Formula; Symmetry; Case; Functional; Remark; Result; lab value
Ag2ZnSnO4; C2/m; (010) surface, 6.4 Å film; DFT (PBE); -; calculated smallest direct gap 0.457 eV; -
GeSiO4(100) surface; Pmn21, #31; 4.1 Å thick film; DFT-LDA; -; ionization potential (IP) 7.49 eV; -
Al4Te2SeS; -; arsenic incorporated on the sulfur sublattice (As_{S}) in a sheet, substitution level 1/4; DFT-LDA; -; "net spin magnetisation per cell 1 μ_B; maximum local spin moment 0.465 μ_B"; -
nickel monoaluminide; P213, #198; -; DFT (PBEsol); doubtful: it includes the strain energy of another functional's geometry; ΔEf -0.63 eV per atom; NiAl (Pm-3m): formation enthalpy -133 kJ/mol, or -0.687 eV per atom (give or take 0.018, at room temperature, by solution calorimetry)